Simulation summary

Formula & Symmetry & System & Theory & Volume [Å³/atom] & measured \\
\hline
In3GaAs2Bi2 & R3m & - & PBE & 33.1 & - \\
Rb2TeCl3Br3 & R3m & - & PET-OMAD-S+D3(BJ) (machine-learned potential) & 29.7 & - \\
AlGaIn2As4 & Pm & (100) plane strained biaxially by -1.5% & PBE & 25.9 & - \\
body-centered cubic Ta & - & P = 2 GPa & BLYP & 18.6 & Ta (Im-3m) at ambient pressure: volume = 18.06 Å³/atom (diffraction) \\